Calculated properties

Ge3Si (Cm), +1.5% biaxial strain in the (001) plane | PBEsol | unit-cell parameter a 13.36 angstrom | length of lattice vector b 4.040 angstrom | length of lattice vector c 11.15 angstrom | theoretical density 4.509 g cm⁻³ | mean nearest-neighbour distance 2.427 angstrom | shortest Ge nearest-neighbour distance 2.413 angstrom
NiAl4 (R-3m, rhombohedral) | PBE | unit-cell parameter a 2.835 angstrom | length of lattice vector c 32.20 angstrom | theoretical density 3.703 g cm⁻³ | mean nearest-neighbour distance 2.620 angstrom
YZr4Ni5Sn5 (R3m, rhombohedral) | PBE | unit-cell parameter a 4.370 angstrom | length of lattice vector c 54.01 angstrom
Sn7Ge3Si2 (P3m1, trigonal), ε_[1-100] = -0.8%, uniaxial | PBE | unit-cell parameter a 4.392 angstrom | length of lattice vector c 21.72 angstrom | theoretical density 5.026 g cm⁻³ | mean nearest-neighbour distance 2.631 angstrom | shortest Ge nearest-neighbour distance 2.500 angstrom | longest Ge bond length in the first coordination shell 2.700 angstrom
ThAl (Cmcm), +1.2% uniaxial strain along [100] | r2SCAN | unit-cell parameter a 4.542 angstrom | length of lattice vector b 11.43 angstrom | length of lattice vector c 4.165 angstrom | theoretical density 7.960 g cm⁻³ | mean nearest-neighbour distance 2.915 angstrom | shortest Th nearest-neighbour distance 3.189 angstrom; vs expt.: ThAl (Cmcm): a = 4.42 Å (on the paper's own axes); unstrained ThAl (Cmcm): density = 8.111 g/cm³ (X-ray density)
polar orthorhombic zirconia, +2% (100) biaxial strain | PBEsol | unit-cell parameter a 5.185 angstrom | length of lattice vector b 5.155 angstrom | length of lattice vector c 5.175 angstrom | theoretical density 5.917 g cm⁻³ | mean nearest-neighbour distance 2.089 angstrom | shortest O nearest-neighbour distance 2.060 angstrom; vs expt.: ZrO2 (Pca21): a = 5.26, b = 5.068, c = 5.077 Å (diffraction, on the paper's own axes); unstrained ZrO2 (phase not stated): density = 5.8 g/cm³ (fused material)
titanium oxyfluoride (TiOF2) (P4/mmm, tetragonal) | LDA | unit-cell parameter a 3.856 angstrom | length of lattice vector c 3.645 angstrom | theoretical density 3.121 g cm⁻³ | mean nearest-neighbour distance 1.875 angstrom | shortest O nearest-neighbour distance 1.822 angstrom | longest O bond length in the first coordination shell 1.822 angstrom; vs expt.: TiOF2 (cubic, Pm-3m): density = 3.09 g/cm³ (X-ray diffraction)
ordered Sn0.5Si2Ge1.5C (Cm, monoclinic), +1% (001) biaxial strain | r2SCAN | unit-cell parameter a 12.34 angstrom | length of lattice vector b 3.697 angstrom | length of lattice vector c 9.003 angstrom | theoretical density 4.418 g cm⁻³ | mean nearest-neighbour distance 2.091 angstrom | shortest Si nearest-neighbour distance 1.899 angstrom
CoAg (P-6m2, hexagonal) | PBE | unit-cell parameter a 2.709 angstrom | length of lattice vector c 4.593 angstrom | theoretical density 9.489 g cm⁻³ | mean nearest-neighbour distance 2.709 angstrom
HfTi2N2O (I4mm, tetragonal) | LDA | unit-cell parameter a 3.048 angstrom | length of lattice vector c 12.87 angstrom | theoretical density 8.839 g cm⁻³ | mean nearest-neighbour distance 2.078 angstrom | shortest O nearest-neighbour distance 2.124 angstrom | longest O bond length in the first coordination shell 2.224 angstrom
InBiPBr, 2D slab | PBEsol | unit-cell parameter a 4.004 angstrom | mean nearest-neighbour distance 2.805 angstrom | distance between the outermost atomic planes 4.885 angstrom | shortest P nearest-neighbour distance 2.731 angstrom | longest P bond length in the first coordination shell 2.873 angstrom
B2 ScRu (Pm-3m, cubic) | PBE | unit-cell parameter a 3.211 angstrom | theoretical density 7.327 g cm⁻³ | mean nearest-neighbour distance 2.780 angstrom; vs expt.: a = 3.203 Å (experimental lattice constant quoted from earlier work), density = 7.4 g/cm³ (B2)
cubic Mn3Ga (Fm-3m, cubic), FM | PBEsol | unit-cell parameter a 5.650 angstrom | theoretical density 8.639 g cm⁻³ | mean nearest-neighbour distance 2.446 angstrom; vs expt.: Mn3Ga (D0_3, Fm-3m): a = 5.91 Å (cubic, out-of-plane parameter, film on V (001)); Mn3Ga (tetragonal, I4/mmm): density = 7184 kg/m³ (300 K, from X-ray cell)
YSc7N8 (P2/m, monoclinic) | PBEsol | unit-cell parameter a 5.536 angstrom | length of lattice vector b 3.195 angstrom | length of lattice vector c 10.60 angstrom | theoretical density 4.640 g cm⁻³ | mean nearest-neighbour distance 2.235 angstrom | β (conventional cell) 100.0 deg
Sc4InAlN6 (Cm, monoclinic) | PBEsol | unit-cell parameter a 10.36 angstrom | length of lattice vector b 3.153 angstrom | length of lattice vector c 8.902 angstrom | theoretical density 5.110 g cm⁻³ | mean nearest-neighbour distance 2.170 angstrom | β (conventional cell) 114.9 deg
DyGd2Pt (Pnma, orthorhombic) | PBE+U | unit-cell parameter a 7.150 angstrom | length of lattice vector b 9.795 angstrom | length of lattice vector c 6.508 angstrom
Sr2ZrRuO6 (I4/m), +0.8% uniaxial strain along [001] | PBEsol | unit-cell parameter a 5.617 angstrom | length of lattice vector c 8.137 angstrom | theoretical density 5.995 g cm⁻³ | mean nearest-neighbour distance 2.112 angstrom | shortest Zr nearest-neighbour distance 2.062 angstrom | longest Zr bond length in the first coordination shell 2.080 angstrom
RbNaLi2O2 (Pmn21), +2.4% uniaxial strain along [001] | PBEsol | unit-cell parameter a 3.435 angstrom | length of lattice vector b 6.091 angstrom | length of lattice vector c 9.191 angstrom | theoretical density 2.665 g cm⁻³ | mean nearest-neighbour distance 2.100 angstrom | shortest Na nearest-neighbour distance 2.246 angstrom
CdZnNb2S7 (C2, monoclinic), +1.5% (001) biaxial strain | PBEsol | unit-cell parameter a 7.573 angstrom | length of lattice vector b 10.92 angstrom | length of lattice vector c 6.319 angstrom | theoretical density 3.781 g cm⁻³ | mean nearest-neighbour distance 2.292 angstrom | shortest S nearest-neighbour distance 2.200 angstrom
kesterite Cu2ZnGeTe4, +1.6% (001) biaxial strain | r2SCAN | unit-cell parameter a 6.118 angstrom | length of lattice vector c 11.78 angstrom | theoretical density 5.842 g cm⁻³ | mean nearest-neighbour distance 2.591 angstrom | shortest Zn nearest-neighbour distance 2.648 angstrom | longest Zn bond length in the first coordination shell 2.648 angstrom; vs expt.: unstrained Cu2ZnGeTe4 (stannite, I-42m): density = 6.067 g/cm³ (300 K, X-ray)
LaAgO2 (P63/mmc, hexagonal) | PBE | unit-cell parameter a 3.836 angstrom | length of lattice vector c 12.36 angstrom | theoretical density 5.876 g cm⁻³ | mean nearest-neighbour distance 2.151 angstrom | shortest La nearest-neighbour distance 2.446 angstrom | longest La bond length in the first coordination shell 2.446 angstrom
ordered Hf1.5Zr0.5NbN3 (P3m1, trigonal), +1.2% (0001) biaxial strain | r2SCAN | unit-cell parameter a 3.214 angstrom | length of lattice vector c 15.42 angstrom | theoretical density 10.80 g cm⁻³ | mean nearest-neighbour distance 2.238 angstrom | shortest Hf nearest-neighbour distance 2.211 angstrom | longest Hf bond length in the first coordination shell 2.288 angstrom
NbMoS4, 2D slab | PBEsol | unit-cell parameter a 3.233 angstrom | length of lattice vector b 5.609 angstrom | mean nearest-neighbour distance 2.409 angstrom | distance between the outermost atomic planes 3.114 angstrom | shortest Mo nearest-neighbour distance 2.401 angstrom | longest Mo bond length in the first coordination shell 2.407 angstrom
TaWS3Se (P3m1, trigonal), -1% (0001) biaxial strain | PBE+D3(BJ) | unit-cell parameter a 3.223 angstrom | length of lattice vector c 12.27 angstrom | theoretical density 8.125 g cm⁻³ | mean nearest-neighbour distance 2.451 angstrom | shortest Ta nearest-neighbour distance 2.435 angstrom | longest Ta bond length in the first coordination shell 2.570 angstrom
RbK2Mn2F7 (I4/mmm, tetragonal), +1% (001) biaxial strain | PBE (remark: not the ground state) | unit-cell parameter a 4.321 angstrom | length of lattice vector c 21.74 angstrom | theoretical density 3.326 g cm⁻³ | mean nearest-neighbour distance 2.281 angstrom | shortest K nearest-neighbour distance 2.610 angstrom | longest K bond length in the first coordination shell 3.063 angstrom
LiCrPBr (P3m1, trigonal), +3% (0001) biaxial strain | PBEsol | unit-cell parameter a 3.625 angstrom | length of lattice vector c 6.348 angstrom | theoretical density 3.903 g cm⁻³ | mean nearest-neighbour distance 2.537 angstrom | shortest Li nearest-neighbour distance 2.635 angstrom | strain along the (0001) plane normal -1.968 %
W3CrO12 (Pmmm) | PBE | unit-cell parameter a 3.792 angstrom | length of lattice vector b 5.326 angstrom | length of lattice vector c 10.66 angstrom | theoretical density 6.136 g cm⁻³ | mean nearest-neighbour distance 1.873 angstrom
NaLiSO (P3m1, trigonal), P = 5 GPa | PBE | unit-cell parameter a 3.869 angstrom | length of lattice vector c 9.197 angstrom | theoretical density 2.173 g cm⁻³ | mean nearest-neighbour distance 1.973 angstrom | shortest Na nearest-neighbour distance 2.259 angstrom | longest Na bond length in the first coordination shell 2.761 angstrom
RbNaHI (P4mm, tetragonal) | PBE | unit-cell parameter a 4.342 angstrom | length of lattice vector c 7.457 angstrom | theoretical density 2.792 g cm⁻³ | mean nearest-neighbour distance 2.685 angstrom | shortest H nearest-neighbour distance 2.197 angstrom | longest H bond length in the first coordination shell 2.197 angstrom
NbWMo2Se8 (Pmm2, orthorhombic), +0.8% (010) biaxial strain | PBE+D3(BJ) | unit-cell parameter a 3.344 angstrom | length of lattice vector b 12.58 angstrom | length of lattice vector c 5.792 angstrom | theoretical density 7.503 g cm⁻³ | mean nearest-neighbour distance 2.543 angstrom | shortest Mo nearest-neighbour distance 2.540 angstrom
Pr5V2As6 (Pbam) | PBE | unit-cell parameter a 11.78 angstrom | length of lattice vector b 13.67 angstrom | length of lattice vector c 4.088 angstrom
Li2HfO3 (C2/c) | PBEsol | unit-cell parameter a 5.324 angstrom | length of lattice vector b 8.935 angstrom | length of lattice vector c 5.322 angstrom | theoretical density 6.802 g cm⁻³ | mean nearest-neighbour distance 2.059 angstrom | β (conventional cell) 112.0 deg; vs expt.: Li2HfO3 (Cc): density = 6.54 g/cm³ (directly measured, not X-ray density)